Simulation summary

Formula & Space group & System & Theory & Remark & Result & experiment \\
\hline
CoPdP & P4/nmm & (100)-oriented surface, 5.3 Å film & optB88-vdW & doubtful: it includes the strain energy of another functional's geometry & surface energy 1.88 J/m² & - \\
In5Sn2Bi4 & P2/m & neutral Bi-on-In antisite (site 2 of 3), 33-atom cell & vdW-DF3-opt2 & - & density of states within about 0.4 eV of the Fermi level 0.508 states/eV per atom & - \\
Zr2Ti2VC5 & R-3m & neutral V-on-Ti antisite, 40-atom cell, from the pure elements & PBEsol & - & defect formation energy 0.98 eV & - \\
PdAg$_{2}$F$_{6}$ & P$\bar{3}$1m & neutral fluorine vacancy ($\mathrm{V_{F}}$), 27-atom cell & SCAN & - & net spin moment of the cell 1 μB; largest spin moment on one atom 0.660 μB & - \\
TiTaNi$_{2}$Si$_{2}$ & Amm2 & - & HSE06 & - & density of states within about 0.4 eV of the Fermi level 0.430 states/eV per atom & - \\
Ag$_{2}$SiTe$_{3}$ & Cmc2$_{1}$ & - & SevenNet-0 (machine-learned potential) & - & bulk modulus 37 GPa & - \\
Ti$_{2}$RhC & R$\bar{3}$m & (11$\bar{2}$0)-oriented surface, 8.9 Å film & HSE06 & - & work function 3.48 eV & - \\
silver tetracyanoborate (AgBC$_{4}$N$_{4}$) & P$\bar{4}$3m & antimony incorporated on the boron sublattice ($\mathrm{Sb_{B}}$), 1 in 4 & MS0 & doubtful: it includes the strain energy of another functional's geometry & substitution energy 4.13 eV & - \\
HfTi3Pt6Ni6 & Fmm2 & - & MACE-MPA-0 (machine-learned potential) & - & transverse speed of sound in a polycrystal 2.812 km/s; elastic Debye temperature 388.3 K & - \\
Pd$_{2}$Se$_{3}$ & Pbcn & - & r2SCAN & - & density of states within about 0.4 eV of the Fermi level 0.504 states/eV per atom & - \\
Sc$_{3}$Pd$_{2}$ & P4/mbm & (100)-oriented surface, 7.3 Å film & BLYP & - & work function 2.58 eV & - \\
TiVSi$_{4}$ & C2/m & (001)-oriented surface, 21.2 Å film & r2SCAN+rVV10 & - & work function 4.38 eV & - \\
NaBeP & P6$_{3}$/mmc & neutral sodium on the beryllium site ($\mathrm{Na_{Be}}$), 54-atom cell & AK13 & - & net spin moment of the cell 1 μB; largest spin moment on one atom 0.131 μB & - \\
thallium manganese trichloride (TlMnCl$_{3}$) & Pnma & (001)-oriented surface, 7.2 Å film & r2SCAN+rVV10 & - & net moment 1.00 μB per atom & - \\
La$_{2}$Rh$_{4}$Ga$_{3}$Al & P$\bar{4}$m2 & - & r2SCAN+D3(BJ)-ATM & - & density of states within about 0.4 eV of the Fermi level 0.516 states/eV per atom & - \\
Ir$_{5}$Pt & Cmmm & (100)-oriented surface, 7.7 Å film & r2SCAN+SOC & doubtful: it includes the strain energy of another functional's geometry & surface energy 2.90 J/m² & - \\
PbBiO$_{2}$Cl & Cmcm & - & HSE06 & - & calculated smallest direct gap 3.173 eV & optical gap 2.45 eV (at an unstated temperature, by diffuse reflectance, on a powder) \\
Ti4As3 & I-43d & neutral Ti vacancy, 28-atom cell, As-rich & rSCAN & doubtful: it includes the strain energy of another functional's geometry & defect formation energy -0.32 eV & - \\
InGa6P4As3 & Cm & neutral As vacancy (site 3 of 3), 42-atom cell, from the pure elements & HSE06 & doubtful: it includes the strain energy of another functional's geometry & defect formation energy 3.92 eV & - \\
Pt$_{2}$B & P6$_{3}$/mmc & tantalum incorporated on the platinum sublattice ($\mathrm{Ta_{Pt}}$), 1 in 16 & SOGGA11 & - & density of states within about 0.4 eV of the Fermi level 0.494 states/eV per atom & - \\
BaGa2O4 & P6322 & - & r2SCAN & doubtful & hole mass (harmonic mean over directions) 0.991 m_e & - \\
Nb8Fe & Fmmm & (010) surface, 14.5 Å film & PBEsol & - & work function 4.02 eV & - \\
YRh$_{4}$Si$_{2}$ & P4$_{2}$/mnm & neutral silicon vacancy ($\mathrm{V_{Si}}$), 28-atom cell, from the pure elements & r2SCAN+SOC & doubtful: it includes the strain energy of another functional's geometry & defect formation energy 3.63 eV & - \\
Pd$_{3}$Bi$_{2}$S$_{2}$ & I2$_{1}$3 & neutral sulfur on the palladium site ($\mathrm{S_{Pd}}$), 28-atom cell & r2SCAN & - & largest shift of a host atom 0.410 Å & - \\